{"compound": "NaBrF₂", "space_group": "P6₃/mmc", "method": "evGW0@PBEsol", "computed band gap [eV]": 5.62}
{"compound": "Ga₂Se₂Te", "space_group": "C2/m", "method": "WC", "density of states within about 0.4 eV of the Fermi level [states/eV per atom]": 0.477}
{"compound": "Mg₃GeSe₄", "space_group": "I4̄2m", "method": "rMS-RPBEl", "mean electron mass [m_e]": 0.57}
{"compound": "MgZn₄Se₅", "space_group": "I4̄", "method": "GGA-PBEsol", "static permittivity": 9.6}
{"compound": "Ca₂AlGaO₅", "space_group": "Cm", "method": "GGA-PBEsol", "computed band gap [eV]": 2.96}
{"compound": "CaHe₂TiF₆", "space_group": "Fm3̄m", "method": "PET-MAD-S 1.6 (machine-learned potential)", "lowest optical phonon at the zone centre (negative if imaginary) [cm⁻¹]": 64.83}
{"compound": "LaCaAuAg", "space_group": "F4̄3m", "system": "on the lattice of SrCaAuAg", "method": "HISS", "density of states within about 0.2 eV of the Fermi level [states/eV per atom]": 0.721, "mean Fermi velocity [10⁵ m/s]": 5.377}
{"compound": "Cd₃HgSTe₃", "space_group": "P3m1", "system": "-1% uniaxial strain along [11-20]", "method": "r²SCAN", "remark": "without LO-TO splitting", "top optical phonon [cm-1]": 265}
{"compound": "Fe₂Pd₂Al", "space_group": "R3̄m", "method": "PET-OMat-S (machine-learned potential)", "lowest optical phonon at the zone centre (negative if imaginary) [cm⁻¹]": 146.3}
{"compound": "Ti2MoNi", "space_group": "Fm-3m", "method": "r²SCAN", "phonon-limited resistivity at 300 K [μΩ cm]": 12.2}
{"compound": "BeZn₅S₃Te₃", "space_group": "P3m1", "method": "PET-OMAD-S (machine-learned potential)", "lowest optical phonon at the zone centre (negative if imaginary) [cm⁻¹]": 23.57, "mean lattice thermal conductivity at 300 K [W/(m K)]": 8.039, "lattice thermal conductivity across the c axis at 300 K [W/(m K)]": 9.391, "lattice thermal conductivity along the c axis at 300 K [W/(m K)]": 5.334, "mean lattice thermal conductivity at 300 K with a single isotope of each element [W/(m K)]": 8.388}
{"compound": "AuGeAs2", "space_group": "C2/m", "system": "at 10 GPa", "method": "PET-OMAD-S (machine-learned potential)", "lowest optical phonon at the zone centre (negative if imaginary) [cm⁻¹]": 54.23}
{"compound": "CdSnZn₂Te₄", "space_group": "I4̄", "method": "PBEsol+D3(BJ)", "energy of formation [eV/atom]": -0.05}
{"compound": "Pd₅Al", "space_group": "C2/m", "system": "on the lattice of Pd5Sn", "method": "HSE", "remark": "without LO-TO splitting", "top optical phonon [cm-1]": 202}
{"compound": "In₄GaN₅", "space_group": "I4̄", "method": "GGA-PBEsol", "lowest optical phonon at the zone centre (negative if imaginary) [cm⁻¹]": 121.0, "mean lattice thermal conductivity at 300 K [W/(m K)]": 54.99, "lattice thermal conductivity across the c axis at 300 K [W/(m K)]": 55.08, "lattice thermal conductivity along the c axis at 300 K [W/(m K)]": 54.80, "mean lattice thermal conductivity at 300 K with a single isotope of each element [W/(m K)]": 55.67, "measured": "In0.80Ga0.20N (alloy, P63mc): thermal conductivity = 5.3 W/(m K) (film, 723 nm, 295 K, time-domain thermoreflectance), thermal conductivity = 5.1 W/(m K) (film, 302 nm, 295 K, time-domain thermoreflectance)"}
{"compound": "V₃Mo₃Ge₂Si", "space_group": "P6̄2m", "method": "HSE", "volume [Å³/atom]": 14.2}
{"compound": "β-GaS", "space_group": "P6₃/mmc", "system": "-1.5% uniaxial strain along [0001]", "method": "rev-vdW-DF2", "energy relative to the unstrained cell [meV/atom]": 0.773, "uniaxial stress, positive in tension [GPa]": -0.515}
{"compound": "LaSc₃S₄", "space_group": "Pm3̄m", "method": "HSE12", "volume [Å³/atom]": 19.8}
{"compound": "Ti₂PtPdGa₂", "space_group": "P6̄m2", "method": "PET-MAD-S 1.6 (machine-learned potential)", "lowest optical phonon at the zone centre (negative if imaginary) [cm⁻¹]": 74.72}
{"compound": "KCd₂InTe₂Se₂", "space_group": "Fmm2", "method": "MACE-MPA-0 (machine-learned potential)", "remark": "doubtful: the cell and its end members may not have kept one structure", "energy of mixing from KCd2InSe4 and KCd2InTe4 in the I-42m structure [meV/atom]": -5.834}
{"compound": "ZnInAlSeTe₃", "space_group": "P1", "method": "r2SCAN+SOC", "hole mass (harmonic mean over directions) [m_e]": 0.263}
{"compound": "kotulskite (PdTe)", "space_group": "P63/mmc", "system": "+2.4% uniaxial strain along [1-100]", "method": "r2SCAN+rVV10", "remark": "doubtful", "mean Fermi velocity [10⁵ m/s]": 5.777}
{"compound": "B₃Sb₂P", "space_group": "Cmc2₁", "method": "GGA-PBEsol", "energy of formation [eV/atom]": 0.13}
{"compound": "Sn₂Se₃", "space_group": "R3̄m", "method": "r2SCAN+rVV10", "remark": "without LO-TO splitting", "top optical phonon [cm-1]": 217}
{"compound": "LaScSe₂", "space_group": "R3m", "method": "GGA-PBEsol", "elastic constant C13 [GPa]": 65.97, "elastic constant C33 [GPa]": 134.8, "elastic constant C44 [GPa]": 64.86, "Drude plasma energy (mean over directions) [eV]": 2.463, "resistivity times mean free path, ρλ (mean over directions) [10⁻¹⁶ Ω m²]": 32.60, "resistivity times mean free path, ρλ (in the basal plane) [10⁻¹⁶ Ω m²]": 29.60}
{"compound": "AgNiCu₂", "space_group": "Pmm2", "method": "PET-OMat-S (machine-learned potential)", "remark": "without LO-TO splitting", "top optical phonon [cm-1]": 243}
{"compound": "HfTiSi2S8", "space_group": "I-4m2", "system": "-2.25% uniaxial strain along [100]", "method": "r²SCAN", "volume [Å³/atom]": 19.9}
{"compound": "D019 WCo₃", "method": "r²SCAN", "computed band gap [eV]": 0.00}
{"compound": "Sr₄Se₃Te", "space_group": "I4/mmm", "method": "GGA-PBEsol", "energy of formation [eV/atom]": -1.97}
{"compound": "KLi₂F₃", "space_group": "Immm", "method": "BLYP", "energy of formation [eV/atom]": -3.03}
{"compound": "Pd₂Si₃", "space_group": "P6₃/mmc", "system": "+2.4% uniaxial strain along [0001]", "method": "PET-OMat-S (machine-learned potential)", "volume [Å³/atom]": 16.2}
{"compound": "SrBiS₂Cl", "space_group": "C2/m", "method": "EV93", "mean electron mass [m_e]": 0.47}